Task: estimate the rVV10 result for Si2H2Cl4 (P21/c, no. 14) ([001] axis strained by +1.5%, remaining dimensions unchanged) (remark: doubtful).
Answer: me* 1.77 mₑ

Q: What does r²SCAN+D3(BJ) give for C4H8N10O8 (P-1, no. 2) ((001) plane strained biaxially by +3%)?
A: The cell length a is 5.931 Å, the lattice parameter b is 7.513 Å, the c-axis lattice parameter is 7.909 Å, the mass per unit volume is 1.849 g cm⁻³, the nearest-neighbor distance averaged over all atoms is 1.198 Å and the shortest H–neighbor distance in the first coordination shell is 1.020 Å.
As measured, C4H8N10O8 (P-1) has a = 5.769, b = 7.321, c = 8.406 Å (single crystal, 296 K, single-crystal X-ray diffraction, on the paper's own axes).

Q: What does r²SCAN give for Ti5Mo2 (I4/mmm, no. 139)?
A: The electronic density of states near the Fermi level (within about 0.2 eV) is 1.496 states/eV per atom.

Q: What does LDA give for anatase-type ZrO2 (I41/amd) (remark: doubtful: it includes the strain energy of another functional's geometry)?
A: The energy relative to the Pbcn phase is 10.83 meV per atom.

Q: What does r²SCAN give for C4Si (R3m, no. 160) (+2.4% [0001] uniaxial strain)?
A: The calculated smallest valence-to-conduction band gap at the same k-point is 3.368 eV.

Q: What does HSE06 give for CoNb2O6 (P42/mnm, no. 136)?
A: The formation energy is -2.51 eV atom⁻¹.

Task: estimate the r²SCAN result for FeSbSe (P21/c, no. 14) ((001) plane strained biaxially by +1.2%).
Answer: cell length a 6.276 Å, lattice parameter b 6.169 Å, c-axis lattice parameter 6.198 Å, mass per unit volume 7.758 g cm⁻³, nearest-neighbor distance averaged over all atoms 2.415 Å and shortest Fe–neighbor distance in the first coordination shell 2.335 Å
Measurements on unstrained FeSbSe (arsenopyrite type, P21/c) find a density of 7.65 g/cm³ (298 K, X-ray density).

Task: estimate the r²SCAN result for HgSnBi2 (Fm-3m) (at 4.5 GPa).
Answer: volume 26.8 A^3/atom

Q: What does MACE-MPA-0 (machine-learned potential) give for Ta8Ru3Mg (P4/mmm, no. 123) (remark: without LO-TO splitting)?
A: The top zone-centre optical mode is 246 cm⁻¹.

Task: estimate the MGGAC result for CrPt4 (P-1, no. 2) ((100) plane strained biaxially by -1.2%).
Answer: net magnetic moment μ 0.00 μB/atom

Q: What does r²SCAN give for Be3Zn3S4Te2 (P3m1, no. 156) (+1.5% biaxial (0001) strain at constant perpendicular cell length)?
A: The E_strained − E_unstrained is 4.615 meV per atom and the mean in-plane stress σ∥ (positive = tensile) is 2.521 GPa.

Q: What does MACE-MPA-0+D3(BJ) (machine-learned potential) give for CdHg2Zn2Te5 (R3m, no. 160) (remark: without LO-TO splitting)?
A: The top zone-centre optical mode is 180 cm⁻¹.

Q: What does GGA-PBEsol give for Y3Co2Zn (P4/mmm)?
A: The lowest optical phonon frequency at Γ (imaginary shown as negative) is 62.96 cm⁻¹.

Task: estimate the r²SCAN result for Co3AgCu4 (Cm, no. 8).
Answer: formation energy 0.22 eV atom⁻¹

Task: estimate the DSH+SOC result for C12H14N2O2Se4 (P21/c, no. 14).
Answer: calculated smallest valence-to-conduction band gap at the same k-point 2.891 eV

Q: What does PET-OMAD-S (machine-learned potential) give for Mg2HgZnTe4 (Cm, no. 8)?
A: The G_Hill is 12.85 GPa, the polycrystalline Young's modulus (Hill) is 34.65 GPa, the Poisson's ratio (Voigt–Reuss–Hill average) is 0.348, the longitudinal sound speed in the polycrystalline material is 3.222 km/s, the vt (polycrystal) is 1.556 km/s and the Debye temperature from elastic constants is 163.6 K.